Computed values

## HfRuNiAl in #216
r2SCAN results
density: 10.41 g/cm³
mean distance to the nearest neighbour: 2.664 Å
lattice constant a: 6.153 Å
mean distance from the Ni site to its 8 nearest neighbours: 2.664 Å

## Pb4SnS3Se2 in #44, -2% biaxial strain in the (100) plane
HSE06 results
calculated band gap: 0.25 eV

## Mg2LaHgP3 in #194
CAM-B3LYP results
calculated smallest direct gap: 2.936 eV

## Cd2SCl2 in #164
CAM-B3LYP results
calculated band gap: 5.73 eV

## Ga4GeSb2Te in #121
r2SCAN results
formation energy: -0.23 eV per atom

## HSbS2 in #12
LDA results
formation energy: -0.31 eV per atom

## δ-Ni2Al3 in #164
PBEsol+DMFT results
largest lasting moment of a d shell in the paramagnet: 0.027 μB
largest instantaneous moment of a d shell: 0.939 μB
mass enhancement of the quasiparticles: 1.099

## CaAg2S2 in P-3m1
PBEsol results
formation energy: -0.91 eV per atom

## Ba2ZnSeO6 in #225, +2.4% biaxial strain in the (001) plane
vdW-DF3-opt1 results
remark: without LO-TO splitting
highest zone-center phonon frequency: 598 cm⁻¹

## HfSe2 in #166
optB88-vdW results
volume: 26.1 Å³ per atom

## La3CoSn in #221, -1.6% biaxial strain in the (111) plane
r2SCAN results
lowest optical phonon at the zone centre (negative if imaginary): 60.58 cm⁻¹

## MgTi5Al2 in #65
PBEsol results
longitudinal speed of sound in a polycrystal: 6.629 km/s
transverse speed of sound in a polycrystal: 3.616 km/s
elastic Debye temperature: 470.5 K

## SrTiO3 in #148, +3% biaxial strain in the (10-10) plane
HISS results
calculated band gap: 5.99 eV
experimental value: unstrained SrTiO3 (perovskite, Pm-3m): band gap = 3.3 eV

## orthorhombic MgSiN2 in Pna21, -1.2% uniaxial strain along [100]
M05 results
calculated smallest direct gap: 7.373 eV
experimental value: MgSiN2 (Pna21): smallest direct gap = 6.35 eV (film, optical transmittance)

## AuCuSc2Te4 in #121, on the lattice of AuCuIn2Te4
PET-OMAD-S+D3(BJ) (machine-learned potential) results
lowest optical phonon at the zone centre (negative if imaginary): -27.64 cm⁻¹

## Cs2PdSe2 in Immm, on the lattice of Cs2PdS2
r²SCAN+D3(BJ)-ATM results
static dielectric constant: 8.3